Simulation summary

## NiCuAl (I4mm)
LDA (VWN) results
calculated band gap: 0.0 eV

## HfZr3O8 (P-4m2)
SCAN results
calculated band gap: 4.6 eV

## tetragonal ordered CdSe0.5Te0.5 (P-4m2, tetragonal), -1.6% equibiaxial strain in (001)
HSE06@PBE results
calculated band gap: 1.2 eV

## rhombohedral In3O6Sc (R3, rhombohedral)
PBEsol0 results
calculated band gap: 4.3 eV

## tetragonal strontium hafnium selenide (P4mm, tetragonal)
GGA-PBE results
calculated band gap: 0.3 eV

## SrPbF4 (P4/nmm)
HSE06@PBE results
calculated band gap: 5.4 eV

## trigonal SSeSn (P3m1, trigonal), P3m1 ordering, 40% unlike pairs
LDA results
calculated band gap: 0.3 eV
measured: SSeSn (alloy, P-3m1): band gap = 1.59 eV (nanostructure, diffuse reflectance)

## Ge4SSe2Te (Pm)
GLLB-SC results
calculated band gap: 1.0 eV

## monoclinic Bi3Sb (Pm, monoclinic)
GGA-PBEsol results
calculated band gap: 0.0 eV

## tetragonal AuGaSn (I4mm, tetragonal)
RPBE results
calculated band gap: 0.0 eV

## orthorhombic aluminum tantalate (Cmc21, orthorhombic)
r2SCAN+rVV10 results
calculated band gap: 3.7 eV

## gamma-cesium tin bromide
HSE06@PBE results
calculated band gap: 3.3 eV

## CrN (P63/mmc), on the lattice of MoN
GGA-PBE results
calculated band gap: 0.0 eV

## monoclinic AlGaO3, -1.2% equibiaxial strain in (010)
HSE06@PBE results
calculated band gap: 4.9 eV
measured: AlGaO3 (alloy, R-3c): band gap = 6.45 eV (film, XPS energy-loss onset)

## gallium phosphide, sheared by +4.5% between the [110] and [001] axes
GW (G₀W₀@PBE) results
calculated band gap: 1.9 eV
measured: unstrained GaP (cubic, F-43m): band gap = 2.26 eV (300 K)

## orthorhombic Co8Fe2MnNi (Cmm2, orthorhombic), -3.6% equibiaxial strain in (001)
GGA-PBE results
calculated band gap: 0.0 eV